Simulation summary

r²SCAN predicts that stillwellite-type BaBAsO₅ has an average volume per atom of 13.8 Å3/atom. In experiments on BaBAsO5 (P31), the volume is 13.54 Å³/atom (diffraction).